Computed values

At the HSE06 hybrid DFT level, FeIr2Ni (I-4m2) shows a density of electronic states g(E) within roughly 0.2 eV on either side of the Fermi level of 0.406 states/eV per atom, a degree of spin polarisation around E_F of 36.84 % and a maximum local spin moment of 3.440 Bohr magnetons.
According to HISS, the CuBiO2(010) surface (C2/m) (d_slab = 7.2 Å) has a calculated band gap E_g of 3.11 eV.
At the r2SCAN+D3(BJ) level, Cl substituting for O (site 3 of 3) in GeS2O8 (C2/m) (1 in 24) shows a total magnetization of the cell of 1 Bohr magnetons and a maximum local spin moment of 0.250 Bohr magnetons.
According to v2-sregTM, the Rh2Pt(110) surface (I4/mmm) (d_slab = 9.5 Å) has a vacuum work function of 5.33 eV.
At the DFT (PBEsol) level, Sr2Zn2InGa5 (C2) shows a density of electronic states g(E) within roughly 0.4 eV on either side of the Fermi level of 0.324 states/eV per atom, a highest Γ-point phonon frequency of the simulation cell of 226.3 cm-1 and a formation energy referenced to the I4mm phases of SrZnIn3 and SrZnGa3 of 8.346 meV atom⁻¹.
According to SG4, a Si_As center (site 2 of 3) in Ga6As5Sb (Pmm2) (1 out of 20) (remark: doubtful: it includes the strain energy of another functional's geometry) has a substitution energy E_sub of 0.94 eV.
According to DFT (PBEsol), a neutral V_Zn center (site 1 of 2) in Cs2Zn3S4 (Ibam) (periodic cell with 36 atoms) has a total magnetization of the cell of 1.998 Bohr magnetons and a maximum local spin moment of 0.249 Bohr magnetons.
At the r2SCAN meta-GGA level, the Pd2Ni6N(111) surface (Fm-3m) (d_slab = 16.9 Å) shows a vacuum work function of 5.18 eV.
According to DFT-LDA, the (100) surface of Cs2MgBr4 (I4/mmm) (13.4 Å film) has a surface energy per unit area of 0.23 J/m2.
According to r2SCAN meta-GGA, a neutral V_Zn center (site 7 of 7) in ordered Hg0.125Zn0.875Se (Pm) (32 atoms per supercell, pure elements as reference) has a defect formation enthalpy ΔH_f of 3.61 eV.
At the HSE06@PBE level, aluminium monoselenide (AlSe) (P63mc) shows a calculated E_g (direct) of 2.894 eV.
At the r2SCAN meta-GGA level, the ordered Mg0.4Zn0.6S0.8Se0.2(010) surface (Cm) (d_slab = 7.8 Å) shows an ionization potential of 6.39 eV.
According to r2SCAN meta-GGA, a Hg_Ga center (next to 3 As and 1 Se) in Ga5As3Se3 (Pmm2) (1 out of 30) has a calculated largest energy gap near the Fermi level of 0.982 eV and a calculated occupied-unoccupied gap of 0.000 eV. Experiment gives undoped Ga2.5As1.5Se1.5 (alloy, sphalerite, F-43m) a band gap of 1.6 eV (conductivity and Hall vs temperature).
According to optB88-vdW, the Ru4Ir4Ni(001) surface (I4/mmm) (d_slab = 7.5 Å) has a density of electronic states g(E) within roughly 0.2 eV on either side of the Fermi level of 1.250 states/eV per atom.
At the DFT (PBEsol) level, ZrCu4Al (F-43m) shows a bulk modulus of 151 GPa.
According to r2SCAN+D3(BJ), an ultrathin sheet of InSiS3 (C2/m) (1-layer slab) has a m_e* of 0.52 m_e.
According to DFT (PBEsol), a Zn_Al center (next to 2 Al and 10 Ni) in Ni13Al3 (Amm2) (1 out of 6) (remark: doubtful) has a total magnetization of the cell of 4.734 Bohr magnetons.
At the mBEEF level, In substituting for Mg in MgLaSn (P63/mmc) (1 in 12) (remark: doubtful: it includes the strain energy of another functional's geometry) shows a substitution energy E_sub of -0.04 eV.
At the r2SCAN meta-GGA level, a neutral V_Zn center (3-fold site) in MgZn2WO6 (R3) (40 atoms per supercell, pure elements as reference) (remark: doubtful: it includes the strain energy of another functional's geometry) shows a defect formation enthalpy ΔH_f of 5.43 eV.
According to r2SCAN meta-GGA, an Ir_Si center in chalcopyrite zinc silicon diarsenide (1 out of 8) has a unit cell dimension a of 5.618 Å, a lattice constant c of 10.90 Å, an average bond length at the dopant site (4 nearest neighbors) of 2.369 Å and a relative change in volume per atom of 0.183 %.
At the r2SCAN+D3(BJ)-ATM level, Ta3Si (P1) shows a density of electronic states g(E) within roughly 0.4 eV on either side of the Fermi level of 0.604 states/eV per atom.
According to optPBE-vdW, double perovskite La2NiTiO6 has a maximum local spin moment of 1.529 Bohr magnetons. When it is measured, the ordered moment is 2.05 μB (for Ni, 1.5 K, neutron powder diffraction).
At the DFT (PBEsol) level, RhPdZnAl (P4mm) shows a heat of formation of -0.79 eV atom⁻¹.
According to MS1, the (100) surface of SrPdP (I41md) (8.4 Å film) has a vacuum work function of 3.08 eV.
At the r2SCAN meta-GGA level, Fe substituting for In (site 1 of 3) in In3BAs2Sb2 (P1) (1 in 12) (remark: doubtful: the moment doesn't fit the electron count, so bands are partly filled on this k-mesh) shows a total magnetization of the cell of 3.778 Bohr magnetons and a maximum local spin moment of 3.271 Bohr magnetons.
According to DFT (PBEsol), the Ta3Ge2(100) surface (P4/mbm) (d_slab = 10.2 Å) has a surface energy per unit area of 2.27 J/m2.
At the DFT (PBEsol) level, a (100)-oriented slab of Y2Au2Pb (thickness ~8 Å, Cu replacing the outermost Au atoms) shows a density of electronic states g(E) within roughly 0.2 eV on either side of the Fermi level of 0.714 states/eV per atom.
According to r2SCAN meta-GGA, NaHgF3 (R3c) has a unit cell dimension a of 5.849 Å and a lattice constant c of 14.88 Å.
At the DFT (PBEsol) level, a neutral V_Zn center (13-fold site) in Pt5Zn6 (Immm) (Zn-rich limit, 33-atom supercell) shows a defect formation enthalpy ΔH_f of 1.72 eV.
At the DFT (PBEsol) level, a neutral V_O center (next to 4 Cr) in magnesium chromite (MgCr2O4) (Cmcm) (42 atoms per supercell, pure elements as reference) (remark: not the ground state) shows a defect formation enthalpy ΔH_f of 4.88 eV.
At the HSE06 hybrid DFT level, the AgCu4Zn5(110) surface (P4/mmm) (d_slab = 4.0 Å) (remark: doubtful) shows a density of electronic states g(E) within roughly 0.2 eV on either side of the Fermi level of 0.265 states/eV per atom.
At the SCAN+rVV10 level, a Cd_Pd center (next to 4 Ag and 8 Pd) in Pd3Ag (Cmmm) (1 out of 27) shows a density of electronic states g(E) within roughly 0.4 eV on either side of the Fermi level of 0.949 states/eV per atom.